The (430) facet of cubic nickel monoaluminide (NiAl) [Pm-3m] (vicinal of (110), no reconstruction, 2nd-lowest-energy step termination at mid-range μ in PBEsol, lowest CN = 8 (Ni), Al step excess of −0.5 atoms per period over bulk and terrace contributions) was studied in PBEsol (remark: not checked against measurements), where its work function Φ equals 4.73 eV. Measurements on NiAl (Pm-3m) find a work function of 4.8 eV (single crystal, (110) face).
The (101) facet of orthorhombic nickel monosilicide (NiSi) [Pnma] (outer planes as cut: Si/Si/Si/Si at depths of 0.0/0.6/1.4/2.0 Å, axes: 5.2 × 3.4 × 5.6 Å) was studied in optB88-vdW//rev-vdW-DF2 (remark: not checked against measurements), where its work function Φ equals 4.92 eV. Experimentally, NiSi (Pnma) has a work function of 4.84 eV (approximate value).
The (213) facet of tetragonal vanadium trialuminide (VAl3) [I4/mmm] (outer planes as cut: V/Al/Al/Al at depths of 0.0/0.4/0.7/1.1 Å, axes: 3.8 × 3.8 × 8.3 Å) was studied in RPBE//rev-vdW-DF2 (remark: not checked against measurements), where its work function Φ equals 3.94 eV.
The (11-21) surface of NbSi2 [P6422] (outer planes as cut: NbSi/Si/NbSi2/NbSi at depths of 0.0/0.1/0.4/0.8 Å) was studied in rev-vdW-DF2 (remark: not checked against measurements), where its work function Φ equals 4.54 eV. As measured, NbSi2 (P6222) has a work function of 4.18 eV (298 K).